DFT results

Fr2Cs3RbH6 (francium cesium rubidium hydride) (space group Cm) was studied in DFT (r2SCAN), where its lattice constant a equals 23.36 Å, its lattice constant b equals 4.494 Å, its lattice constant c equals 7.800 Å, its density equals 4.028 g/cm³, its mean distance to the nearest neighbour equals 3.135 Å and its β of the conventional cell equals 109.4 °.
Within r²SCAN+D3(BJ), 1T-PdS2 (space group P-3m1) is found to have a lattice constant a of 3.556 Å, a lattice constant c of 4.766 Å, a density of 5.428 g/cm³, a mean distance to the nearest neighbour of 2.392 Å and a mean distance from S to its 3 nearest neighbours of 2.392 Å. Measurements on PdS2 (phase not stated) find a density of 4.92 g/cm³ (phase prepared at 63 kbar, 1450 C, pycnometry).
PtTiNb2S8 (platinum titanium niobium sulfide) (space group P3m1) ((0001) biaxial strain, ε = +2.4%) was studied in r²SCAN+D3(BJ), where its lattice constant a equals 3.507 Å, its lattice constant c equals 22.40 Å, its density equals 4.769 g/cm³, its mean distance to the nearest neighbour equals 2.455 Å, its shortest distance from Nb to its first shell of neighbours equals 2.499 Å and its longest distance from Nb to its first shell of neighbours equals 2.501 Å.
K3SbTe4 (space group I-43m) was studied in DFT (r2SCAN), where its lattice constant a equals 8.568 Å, its density equals 3.958 g/cm³ and its mean distance to the nearest neighbour equals 3.034 Å.
Within hybrid DFT (HSE06), LaMnSbO6 (space group P312) is found to have a lattice constant a of 5.112 Å, a lattice constant c of 5.216 Å, a density of 5.791 g/cm³, a mean distance to the nearest neighbour of 1.968 Å, a shortest distance from La to its first shell of neighbours of 2.450 Å and a longest distance from La to its first shell of neighbours of 2.450 Å.
Within DFT (r2SCAN), KLaSTe (space group R3m) is found to have a lattice constant a of 4.483 Å, a lattice constant c of 23.36 Å, a density of 4.139 g/cm³, a mean distance to the nearest neighbour of 3.118 Å and a mean distance from Te to its 6 nearest neighbours of 3.350 Å.
AlB2N2P (space group I-4m2) (-1.5% strain applied along the [110] axis) was studied in DFT (r2SCAN), where its lattice constant a equals 2.964 Å, its lattice constant c equals 12.68 Å, its density equals 3.208 g/cm³, its mean distance to the nearest neighbour equals 1.768 Å, its shortest distance from B to its first shell of neighbours equals 1.713 Å and its longest distance from B to its first shell of neighbours equals 1.902 Å.
the Zr-In-Ga compound ZrIn2Ga (space group I4/mmm) was studied in DFT (r2SCAN), where its lattice constant a equals 4.106 Å, its lattice constant c equals 9.786 Å, its density equals 7.862 g/cm³ and its mean distance to the nearest neighbour equals 2.903 Å.
Within DFT (r2SCAN), zinc-blende MgSe (space group F-43m) is found to have a lattice constant a of 5.939 Å, a density of 3.275 g/cm³, a mean distance to the nearest neighbour of 2.572 Å and a shortest distance from Mg to another atom of 2.572 Å. When MgSe (phase not stated) is measured, the density is 4.21 g/cm³.
Within DFT (PBEsol), Cs2YbCl4 (cesium ytterbium chloride) (space group I4/mmm) ((001) biaxial strain, ε = +1.5%) (remark: doubtful) is found to have a lattice constant a of 5.346 Å, a shortest distance from Cl to its first shell of neighbours of 2.655 Å and a longest distance from Cl to its first shell of neighbours of 2.673 Å.
Within DFT (r2SCAN), the Fe-Ga compound Fe3Ga (space group Immm) (+1% strain applied along the [010] axis) is found to have a lattice constant a of 3.042 Å, a lattice constant b of 4.066 Å, a lattice constant c of 7.945 Å, a density of 8.018 g/cm³, a mean distance to the nearest neighbour of 2.474 Å and a shortest distance from Fe to its first shell of neighbours of 2.452 Å.
Sc2CrAuC (scandium chromium gold carbide) (space group P4/mmm) (at 4 gigapascals) was studied in DFT (r2SCAN), where its lattice constant a equals 4.519 Å, its lattice constant c equals 3.829 Å, its density equals 7.452 g/cm³ and its mean distance to the nearest neighbour equals 2.262 Å.
In2Al3As3P2 (space group Imm2) (at 8 GPa) was studied in DFT (r2SCAN), where its lattice constant a equals 3.955 Å, its lattice constant b equals 3.955 Å, its lattice constant c equals 27.98 Å, its density equals 4.530 g/cm³, its mean distance to the nearest neighbour equals 2.397 Å and its shortest distance from P to its first shell of neighbours equals 2.343 Å.
NaMg2AlS4 (space group I-42m) was studied in DFT (r2SCAN), where its lattice constant a equals 5.980 Å, its lattice constant c equals 10.15 Å, its density equals 2.076 g/cm³ and its mean distance to the nearest neighbour equals 2.364 Å.
Within r²SCAN+D3(BJ), 4Hb-TaS2 ((0001) biaxial strain, ε = -0.5%) is found to have a lattice constant a of 3.325 Å, a lattice constant c of 23.80 Å, a density of 7.144 g/cm³, a mean distance to the nearest neighbour of 2.460 Å, a shortest distance from S to its first shell of neighbours of 2.456 Å and a longest distance from S to its first shell of neighbours of 2.465 Å. When unstrained TaS2 (4Hb, P63/mmc) is measured, a = 3.332, c = 23.62 Å. When unstrained TaS2 (phase not stated) is measured, the density is 6.86 g/cm³.
Within DFT (r2SCAN), In3Ga2As4Sb (space group R3m) ((0001) biaxial strain, ε = +1%) is found to have a lattice constant a of 4.303 Å, a lattice constant c of 52.19 Å, a density of 5.390 g/cm³, a mean distance to the nearest neighbour of 2.567 Å, a shortest distance from As to its first shell of neighbours of 2.455 Å and a longest distance from As to its first shell of neighbours of 2.651 Å.
Within HSE06+D3, TlCl2Br (space group Cm) is found to have a lattice constant a of 6.763 Å, a lattice constant b of 11.59 Å, a lattice constant c of 6.665 Å, a density of 4.771 g/cm³, a mean distance to the nearest neighbour of 2.631 Å and a β of the conventional cell of 108.8 °.
Ba2CaB2S6 (space group C2/m) was studied in hybrid DFT (HSE06), where its lattice constant a equals 11.52 Å, its lattice constant b equals 6.555 Å, its lattice constant c equals 8.066 Å, its density equals 3.291 g/cm³, its mean distance to the nearest neighbour equals 2.166 Å and its β of the conventional cell equals 118.8 °.
GeSi6C (space group P3m1) ((0001) biaxial strain, ε = +1%) was studied in DFT (r2SCAN), where its lattice constant a equals 3.711 Å, its lattice constant c equals 12.27 Å, its density equals 2.874 g/cm³, its mean distance to the nearest neighbour equals 2.227 Å, its shortest distance from Si to its first shell of neighbours equals 2.210 Å and its longest distance from Si to its first shell of neighbours equals 2.363 Å.
InGa2BSb4 (space group Pm) ((001) biaxial strain, ε = +3%) was studied in DFT (r2SCAN), where its lattice constant a equals 7.629 Å, its lattice constant b equals 4.366 Å, its lattice constant c equals 7.402 Å, its density equals 5.428 g/cm³, its mean distance to the nearest neighbour equals 2.533 Å and its shortest distance from In to its first shell of neighbours equals 2.763 Å.
Within hybrid DFT (HSE06), Al3NP2 (space group P3m1) (-1% biaxial strain in the (0001) plane) is found to have a lattice constant a of 3.569 Å, a lattice constant c of 9.002 Å, a density of 2.624 g/cm³, a mean distance to the nearest neighbour of 2.119 Å, a shortest distance from Al to its first shell of neighbours of 1.888 Å and a longest distance from Al to its first shell of neighbours of 2.344 Å.
Within DFT (r2SCAN), In5GaAs2Sb4 (space group C2) is found to have a lattice constant a of 14.20 Å, a lattice constant b of 6.326 Å, a lattice constant c of 8.951 Å, a density of 5.576 g/cm³, a mean distance to the nearest neighbour of 2.657 Å and a β of the conventional cell of 108.4 °.
Within DFT (PBEsol), the Ru-Ir compound RuIr2 (space group P-3m1) is found to have a lattice constant a of 2.694 Å, a lattice constant c of 6.604 Å, a density of 19.43 g/cm³ and a mean distance to the nearest neighbour of 2.668 Å.
Within DFT (r2SCAN), GaAl2P2As (space group P3m1) is found to have a lattice constant a of 3.914 Å, a lattice constant c of 9.582 Å, a density of 3.404 g/cm³, a mean distance to the nearest neighbour of 2.380 Å, a shortest distance from As to its first shell of neighbours of 2.418 Å and a longest distance from As to its first shell of neighbours of 2.450 Å.
Within r²SCAN+D3(BJ), TiSTe (space group P-6m2) (at 6 gigapascals) is found to have a lattice constant a of 3.383 Å, a lattice constant c of 12.31 Å, a density of 5.649 g/cm³, a mean distance to the nearest neighbour of 2.575 Å, a shortest distance from S to its first shell of neighbours of 2.436 Å and a longest distance from S to its first shell of neighbours of 2.436 Å.
rutile GeO2 (space group P42/mnm) (-2% uniaxial strain along [001]) was studied in DFT (r2SCAN), where its lattice constant a equals 4.444 Å, its lattice constant c equals 2.821 Å, its density equals 6.238 g/cm³, its mean distance to the nearest neighbour equals 1.864 Å, its shortest distance from O to its first shell of neighbours equals 1.864 Å and its longest distance from O to its first shell of neighbours equals 1.923 Å. Measurements on unstrained GeO2 (P42/mnm) find a = 4.396 Å (298 K, X-ray powder diffraction). Measurements on unstrained GeO2 (rutile, P42/mnm) find a density of 6.286 g/cm³ (293 K, X-ray).
Within DFT (r2SCAN), elpasolite K2LiAlH6 is found to have a lattice constant a of 7.776 Å, a density of 1.669 g/cm³, a mean distance to the nearest neighbour of 2.004 Å, a shortest distance from K to its first shell of neighbours of 2.754 Å and a longest distance from K to its first shell of neighbours of 2.754 Å. When K2LiAlH6 (R-3m) is measured, the density is 1.571 g/cm³.
Within DFT (r2SCAN), NbS (niobium sulfide) (space group I41md) is found to have a lattice constant a of 3.323 Å, a lattice constant c of 11.31 Å, a density of 6.644 g/cm³ and a mean distance to the nearest neighbour of 2.514 Å.
Nb3MoS8 (niobium molybdenum sulfide) (space group R3m) ((0001) biaxial strain, ε = +3%) was studied in rVV10, where its lattice constant a equals 6.881 Å, its lattice constant c equals 17.91 Å, its density equals 4.280 g/cm³, its mean distance to the nearest neighbour equals 2.493 Å, its shortest distance from Nb to its first shell of neighbours equals 2.504 Å and its longest distance from Nb to its first shell of neighbours equals 2.528 Å.
Within DFT (r2SCAN), RbSnAs (space group R3m) is found to have a lattice constant a of 4.147 Å, a lattice constant c of 20.50 Å, a density of 4.552 g/cm³ and a mean distance to the nearest neighbour of 2.994 Å.
Within hybrid DFT (HSE06), KNaTa2O6 (space group Fm-3m) is found to have a lattice constant a of 7.930 Å, a density of 6.926 g/cm³ and a mean distance to the nearest neighbour of 2.147 Å.
Within r²SCAN+rVV10, HgCN2 (space group P21/c) (-2.4% uniaxial strain along [001]) is found to have a lattice constant a of 5.474 Å, a lattice constant b of 7.026 Å, a lattice constant c of 6.562 Å, a density of 6.737 g/cm³, a mean distance to the nearest neighbour of 1.435 Å and a shortest distance from N to its first shell of neighbours of 1.187 Å. Measurements on HgCN2 (P21/c) find a = 5.552 Å (diffraction by Liu et al., on the paper's own axes).